Simulation summary

Formula, Space group, System, Method, LDA equilibrium volume [Å³ per atom], Formation energy in the local density approximation [eV per atom], experimental value
copper antimonide Cu3Sb, "P63/mmc, hexagonal", compare: elements, LDA, 13.82, 0.079, Cu3Sb (phase not stated): formation enthalpy -2.5 kcal/mol (298 K)
potassium manganese oxide KMnO4, "Pnma, orthorhombic", compare: mixture, LDA, 13.98, -1.739, "volume 16.20 Å³/atom (diffraction), formation enthalpy -1.446 eV/atom (298.15 K)"